Calculated properties

With DFT-PBEsol, we obtain for WPtCd (space group P4/nmm, tetragonal) (-3% biaxial strain parallel to (001)) an average volume per atom of 16 Å^3/atom.
With rMS-RPBEl, we obtain for Hf2PdCu (space group P4/mmm, tetragonal) an enthalpy of formation of -0.4 eV/atom.
Calculations on Tl4Bi (space group P-3m1, trigonal) with HISS yield an average volume per atom of 30 Å^3/atom.
With MACE-MPA-0 (machine-learned potential), we obtain for MnNi5 (space group Cmmm, orthorhombic) a B_0 of 184 GPa.
Calculations on Au2AgCu (space group P4/mmm, tetragonal) with AM05 yield an average volume per atom of 15 Å^3/atom.
Calculations on zinc-blende magnesium selenide (space group F-43m, cubic) (+0.8% biaxial strain parallel to (001)) with vdW-DF-C09 yield an energy difference ΔE with respect to the unstrained lattice of 0.480 meV atom⁻¹ and a half-trace of the in-plane stress tensor (compression negative) of 0.357 GPa.
With DFT-PBEsol, we obtain for MgHg2Zn3Te6 (space group P3m1, trigonal) an enthalpy of formation of -0.4 eV/atom.
With mBEEF, we obtain for NaBeAs (space group P4/nmm, tetragonal) a hole effective mass (harmonic mean over directions) of 0.321 mₑ.
Calculations on Nb2CSe2 (space group R-3m, rhombohedral) with HSE06+D3(BJ) yield a computed energy band gap of 0.0 eV.
Calculations on In2SnTeO8 (space group Cmmm, orthorhombic) with r2SCANh yield a computed energy band gap of 2.4 eV.
Calculations on niobium (Nb) (space group Fddd, orthorhombic) (under an applied pressure of 6 GPa) with MEAM (force field) (remark: doubtful: it relaxed to a cell whose proportions differ from the given one's by over 8%) yield a min. optical phonon freq. at Γ (imag. as negative) of 78.80 cm⁻¹.
Calculations on InGa3Al2P6 (space group Cm) with PET-OMAD-S (machine-learned potential) yield a Debye temperature (elastic) of 393.4 K.
With mTASK, we obtain for NbOsSb (space group F-43m) an effective mass of electrons of 0.30 mₑ.
Calculations on PbSnSSe (space group Cm, monoclinic) with r2SCAN0 yield an average volume per atom of 28 Å^3/atom.
When unstrained VPd2 (Immm) is measured, the volume is 14.18 Å³/atom (diffraction). With DFT-r2SCAN, we obtain for VPd2 (space group Immm, orthorhombic) (-1.6% uniaxial strain parallel to [001]) an average volume per atom of 14 Å^3/atom.
Calculations on SrAu2O2 (space group I41/amd, tetragonal) with DFT-PBEsol (remark: doubtful) yield a mean high-frequency relative permittivity of 7.256 and an isotropically averaged refractive index n(λ → ∞) of 2.694.
With HISS, we obtain for Na2LiZr3Rh3Sn3 (space group Imm2, orthorhombic) a speed of sound (longitudinal, polycrystalline) of 5.372 km/s, a S-wave velocity of the polycrystalline material of 3.009 km/s and a Debye temperature (elastic) of 385.9 K.
With PET-MAD-S 1.6+D3(BJ) (machine-learned potential), we obtain for Cs2H2FBr3 (space group Fmm2, orthorhombic) (remark: without LO-TO splitting) a highest-frequency Γ mode without LO–TO splitting of 3068 cm⁻¹.
With DFT-PBEsol, we obtain for NbTi3N4 (space group Pmmm) an enthalpy of formation of -1.7 eV/atom.
Calculations on CaLaRu2Sn2 (space group P4mm) (+4.5% biaxial strain in the (001) plane) with DFT-r2SCAN yield a lattice strain perpendicular to the (001) planes of -2.527 %.
Calculations on Ti3NbAl4 (space group Pm, monoclinic) with r2SCAN-L yield an enthalpy of formation of -0.4 eV/atom.
With r2SCAN+D4, we obtain for LiSr2O6I (space group R-3, rhombohedral) a static dielectric constant of 15.
With DFT-r2SCAN, we obtain for FrCs3CuBr3 (space group Amm2, orthorhombic) an effective mass of electrons of 0.60 mₑ.
With DFT-PBEsol, we obtain for VGa3 (space group I4/mmm, tetragonal) a Debye temperature (elastic) of 468.3 K.